r²SCAN+U run on monoclinic Cl6CuTi in P21, no. 4 finished: calculated electronic band gap = 0.87 eV
hybrid DFT (HSE06) run on Nb2Mo2O11 in C2/m finished: calculated electronic band gap = 2.00 eV
DFT (r2SCAN) run on trigonal Co2Li7O7 in P-31m, no. 162 finished: ΔE_f = -1.79 eV/atom
DFT (r2SCAN) run on tetragonal CaCoGa5 in P4/mmm, no. 123 finished: volumetric mass density = 6.22 g/cm³, atomization energy per atom = 3.30 eV/atom, density of states at the Fermi energy = 0.36 per eV per atom
DFT (r2SCAN) run on monoclinic Li2Mn3Na5Se10 in C2/m, no. 12 finished: net spin moment = 0.40 Bohr magnetons per atom
r²SCAN+rVV10 run on tetragonal Be2MgN2 in I4/mcm, no. 140 finished: volumetric mass density = 2.04 g/cm³, decomposition energy ΔE_d (compound minus competing phases) = 436 meV atom⁻¹, atomization energy per atom = 4.66 eV/atom
hybrid DFT (HSE06) run on KNaO2 in P63/mmc finished: mean atomic volume = 15.5 Å³/atom
DFT (r2SCAN) run on triclinic F6MgSn2 in P-1, no. 2 finished: ΔE_f = -2.81 eV/atom
r²SCANh run on CuAlGeSe4 in I-4 finished: ΔE_f = -0.61 eV/atom
DFT-PBE run on orthorhombic C2UW in Pnma, no. 62 finished: volumetric mass density = 14.72 g/cm³, decomposition energy ΔE_d (compound minus competing phases) = -179 meV atom⁻¹, atomization energy per atom = 7.92 eV/atom, density of states at the Fermi energy = 0.64 per eV per atom
r²SCAN+rVV10 run on PbSnSeS in Pmn21 finished: ΔE_f = -0.56 eV/atom
r²SCAN+rVV10 run on tetragonal As3CsGa4S2 in P-4m2, no. 115 finished: volumetric mass density = 4.85 g/cm³, atomization energy per atom = 3.55 eV/atom
r²SCAN+rVV10 run on monoclinic CrMgMnSe3 in Cm, no. 8 finished: mean atomic volume = 19.8 Å³/atom
DFT-PBE run on Ni2Ir2Be3B in Cmmm finished: mean atomic volume = 9.8 Å³/atom
rev-vdW-DF2 run on tetragonal ClOSc in P4/nmm, no. 129 finished: ΔE_f = -3.08 eV/atom; vs experimental value: ClOSc (Pmmn): formation enthalpy = -957.3 kJ/mol (298 K)
r²SCAN+rVV10 run on rhombohedral Cl2CsI in R-3m, no. 166 finished: mean atomic volume = 34.3 Å³/atom; vs experimental value: volume = 35.27 Å³/atom (diffraction)